Computed values

PBE predicts that L12 GeNi3 (remark: doubtful) has a mean density of states in a window of roughly ±0.2 eV centred on EF of 0.497 states/eV per atom. PBEsol gives ZrGa3 (space group I4/mmm) (on the lattice of TiGa3) a mean density of states in a window of roughly ±0.2 eV centred on EF of 0.257 states/eV per atom, an average electron speed at the Fermi level of 7.524 10⁵ m/s, a direction-averaged ωp of 5.304 eV, an ωp (basal plane) of 5.433 eV, an intraband plasma frequency ωp (E ∥ c) of 5.037 eV and a ⟨ρλ⟩ (orientational average) of 14.47 10⁻¹⁶ Ω m². PBE predicts that rock-salt lanthanum monotelluride (space group Fm-3m) ((111) in-plane biaxial strain of -4.5%, no out-of-plane cell relaxation) has a mean density of states in a window of roughly ±0.2 eV centred on EF of 0.530 states/eV per atom, an average electron speed at the Fermi level of 8.356 10⁵ m/s, an energy relative to the unstrained structure of 55.53 meV/atom and an average of the two in-plane principal stresses (tension taken as positive) of -6.451 GPa. PBE gives rhombohedral Sb (space group R-3m) (+2% biaxial strain in the (0001) plane) (remark: doubtful) a mean density of states in a window of roughly ±0.2 eV centred on EF of 0.056 states/eV per atom. rev-vdW-DF2 gives face-centered cubic rubidium a mean density of states in a window of roughly ±0.2 eV centred on EF of 0.904 states/eV per atom, an average electron speed at the Fermi level of 7.101 10⁵ m/s and an energy relative to bcc of -3.98 meV/atom. revTPSS predicts that rock-salt tantalum monocarbide (space group Fm-3m) (pressure: 6 GPa) has a mean density of states in a window of roughly ±0.2 eV centred on EF of 0.301 states/eV per atom and an average electron speed at the Fermi level of 9.985 10⁵ m/s. optB88-vdW gives V (space group Im-3m) (-0.75% biaxial strain in the (110) plane) a mean density of states in a window of roughly ±0.2 eV centred on EF of 1.817 states/eV per atom, an average electron speed at the Fermi level of 3.923 10⁵ m/s, an energy relative to the unstrained structure of 0.482 meV/atom and an average of the two in-plane principal stresses (tension taken as positive) of -0.933 GPa. RPBE predicts that WGeC2 (space group P3m1) has a mean density of states in a window of roughly ±0.2 eV centred on EF of 0.230 states/eV per atom and an average electron speed at the Fermi level of 5.271 10⁵ m/s. WC gives Mo2TaW (space group Fm-3m) a mean density of states in a window of roughly ±0.2 eV centred on EF of 0.458 states/eV per atom. PBE gives fcc lanthanum a mean density of states in a window of roughly ±0.2 eV centred on EF of 1.935 states/eV per atom, an average electron speed at the Fermi level of 3.920 10⁵ m/s, a direction-averaged ωp of 5.292 eV and a ⟨ρλ⟩ (orientational average) of 7.947 10⁻¹⁶ Ω m². LDA+SOC gives Au (space group Fm-3m) a mean density of states in a window of roughly ±0.2 eV centred on EF of 0.308 states/eV per atom, an average electron speed at the Fermi level of 12.49 10⁵ m/s, a direction-averaged ωp of 8.614 eV and a ⟨ρλ⟩ (orientational average) of 8.361 10⁻¹⁶ Ω m². As measured, it has a plasma energy of 8.89 eV (Drude fit to optical data). r2SCAN gives Al2Ta3Ti3 (space group R32) (in the Ti3W3Al2 lattice) a mean density of states in a window of roughly ±0.2 eV centred on EF of 1.230 states/eV per atom. r2SCAN predicts that alpha-Ti (space group P63/mmc) (+0.8% biaxial strain in the (0001) plane) has a mean density of states in a window of roughly ±0.2 eV centred on EF of 0.908 states/eV per atom, an average electron speed at the Fermi level of 3.171 10⁵ m/s, a direction-averaged ωp of 3.925 eV, an ωp (basal plane) of 3.899 eV, an intraband plasma frequency ωp (E ∥ c) of 3.976 eV and a ⟨ρλ⟩ (orientational average) of 12.03 10⁻¹⁶ Ω m². When unstrained Ti (P63/mmc) is measured, the plasma energy is 2.52 eV (Drude fit by eye to infrared optical constants). r2SCAN gives CuSc (space group Pm-3m) (in the YCu lattice) a mean density of states in a window of roughly ±0.2 eV centred on EF of 0.780 states/eV per atom, an average electron speed at the Fermi level of 4.750 10⁵ m/s, a direction-averaged ωp of 5.013 eV and a ⟨ρλ⟩ (orientational average) of 10.43 10⁻¹⁶ Ω m². r2SCAN predicts that L12 AuCu3 has a mean density of states in a window of roughly ±0.2 eV centred on EF of 0.282 states/eV per atom and an average electron speed at the Fermi level of 9.079 10⁵ m/s. WC predicts that CrB-type nickel monoboride (under biaxial strain of -1.6% in the (100) plane) has a mean density of states in a window of roughly ±0.2 eV centred on EF of 0.290 states/eV per atom and an average electron speed at the Fermi level of 4.423 10⁵ m/s. vdW-DF-cx predicts that MoRuTaW (space group F-43m) has a mean density of states in a window of roughly ±0.2 eV centred on EF of 0.777 states/eV per atom and an average electron speed at the Fermi level of 3.957 10⁵ m/s. optB88-vdW predicts that MoNW (space group I41md) has a mean density of states in a window of roughly ±0.2 eV centred on EF of 0.644 states/eV per atom. LDA predicts that TiNbC (space group P3m1) has a mean density of states in a window of roughly ±0.2 eV centred on EF of 1.000 states/eV per atom and an average electron speed at the Fermi level of 2.550 10⁵ m/s. vdW-DF2 gives NbRuRhCu (space group P4mm) a mean density of states in a window of roughly ±0.2 eV centred on EF of 0.406 states/eV per atom and an average electron speed at the Fermi level of 4.405 10⁵ m/s. LAK gives A15 IrV3 a mean density of states in a window of roughly ±0.2 eV centred on EF of 0.527 states/eV per atom. revPBE gives GeMoSi (space group Fdd2) (remark: doubtful) a mean density of states in a window of roughly ±0.2 eV centred on EF of 0.219 states/eV per atom. PW91 gives tetragonal yttrium dicarbide (space group I4/mmm) (uniaxial [001] strain of -1%) a mean density of states in a window of roughly ±0.2 eV centred on EF of 0.256 states/eV per atom, an average electron speed at the Fermi level of 9.308 10⁵ m/s, an energy relative to the unstrained structure of 2.093 meV/atom and a longitudinal stress in uniaxial tension (+) or compression (−) of -4.883 GPa. r2SCAN predicts that AlB2-type VB2 (space group P6/mmm) (+2.25% shear strain between [0001] and [11-20]) has a mean density of states in a window of roughly ±0.2 eV centred on EF of 0.380 states/eV per atom, an average electron speed at the Fermi level of 5.105 10⁵ m/s, a direction-averaged ωp of 6.165 eV, a ⟨ρλ⟩ (orientational average) of 7.282 10⁻¹⁶ Ω m², an energy relative to the unstrained structure of 2.858 meV/atom and a shear stress component of 5.279 GPa. r2SCAN predicts that BCaNNi (space group P4/nmm) has a mean density of states in a window of roughly ±0.2 eV centred on EF of 0.134 states/eV per atom. rev-vdW-DF2 gives B2 TiAl (space group Pm-3m) (on the lattice of TiMo) a mean density of states in a window of roughly ±0.2 eV centred on EF of 1.124 states/eV per atom and an average electron speed at the Fermi level of 2.734 10⁵ m/s. LDA gives CuZn (space group Pmma) a mean density of states in a window of roughly ±0.2 eV centred on EF of 0.246 states/eV per atom and an average electron speed at the Fermi level of 11.77 10⁵ m/s. PBEsol gives KP2Rh2 (space group I4/mmm) a mean density of states in a window of roughly ±0.2 eV centred on EF of 0.290 states/eV per atom, a Hill shear modulus of 38.09 GPa, a VRH Young's modulus of 94.40 GPa, an elastic stiffness constant C11 of 165.3 GPa, an elastic stiffness constant C12 of 79.62 GPa and an elastic stiffness constant C13 of 24.81 GPa. r2SCAN gives titanium(II) sulfide (TiS) (space group P4/nmm) a mean density of states in a window of roughly ±0.2 eV centred on EF of 0.783 states/eV per atom, an average electron speed at the Fermi level of 3.882 10⁵ m/s, a direction-averaged ωp of 5.414 eV, an ωp (basal plane) of 6.487 eV, an intraband plasma frequency ωp (E ∥ c) of 1.938 eV and a ⟨ρλ⟩ (orientational average) of 8.564 10⁻¹⁶ Ω m². PBEsol gives B2 ScAg (space group Pm-3m) (+2% uniaxial strain along [001]) a mean density of states in a window of roughly ±0.2 eV centred on EF of 0.842 states/eV per atom, an average electron speed at the Fermi level of 4.409 10⁵ m/s, a direction-averaged ωp of 5.022 eV, an ωp (basal plane) of 4.979 eV, an intraband plasma frequency ωp (E ∥ c) of 5.106 eV and a ⟨ρλ⟩ (orientational average) of 10.13 10⁻¹⁶ Ω m². BLYP+SOC gives gamma-TiCu (space group P4/nmm) a mean density of states in a window of roughly ±0.2 eV centred on EF of 0.608 states/eV per atom and an average electron speed at the Fermi level of 3.803 10⁵ m/s. PBEsol predicts that ordered Cd0.5Zn0.5 (space group Fd-3m) has a mean density of states in a window of roughly ±0.2 eV centred on EF of 0.357 states/eV per atom and an average electron speed at the Fermi level of 15.29 10⁵ m/s.